Computed values

Mn3CoB2 (manganese cobalt boride) (Fmm2); DFT-PBEsol; net spin moment 0.40 μB/atom
TaNb2VC4 (tantalum niobium vanadium carbide) (P3m1); DFT-PBEsol; formation energy from the elements -0.13 eV atom⁻¹
rock-salt ZrN (Fm-3m); PET-OMAD-S (machine-learned potential); isotropic shear modulus μ (Hill approximation) 134.1 GPa; E_VRH 339.1 GPa; elastic constant C11 530.4 GPa; elastic constant C12 94.75 GPa; elastic constant C44 95.86 GPa; highest phonon frequency at q = 0 for the cell used in the calculation 501.6 cm-1 [expt.: shear modulus = 153 GPa (rock salt, average shear modulus), Young's modulus = 510 GPa (fcc), C11 = 471 GPa (295 K, neutron scattering), C12 = 88 GPa (295 K, neutron scattering), C44 = 138 GPa (rock salt)]
Zn2AlNO2 (Cmc21); SevenNet-l3i5 (machine-learned potential); formation energy from the elements -1.50 eV atom⁻¹
CoAgTe4 (cobalt silver telluride) (P2/m), external pressure of 1 GPa; DFT-PBEsol; DOS within ~0.2 eV of E_F 0.544 states/eV per atom
MgSnPAs (R3m); DFT-PBEsol; lowest optical phonon frequency at Γ (imaginary shown as negative) 61.33 cm-1
δ-Al3Ni2, strained +0.75% in shear between [0001] and [11-20]; vdW-DF2; DOS within ~0.2 eV of E_F 0.272 states/eV per atom; strain energy 0.191 meV per atom; shear stress component 0.560 GPa
HfTiWSi6 (hafnium titanium tungsten silicide) (P2); MS-PBEl (remark: doubtful: it includes the strain energy of another functional's geometry); formation energy from the elements -0.39 eV atom⁻¹
Ba2Nb2O7 (barium niobium oxide) (C2/m); DFT-HSE06; computed bandgap energy 5.87 eV
W5Mo4 intermetallic (I4/mmm); PET-OMAD-S (machine-learned potential); V/N 15.5 Å^3/atom
Pb2Sn4Se5Te (P3m1); AK13; effective mass of electrons 0.24 m_0
Hg2SeTe (R3m); PET-OMat-S (machine-learned potential) (remark: without LO-TO splitting); highest phonon wavenumber at q = 0 (without LO–TO splitting) 156 cm-1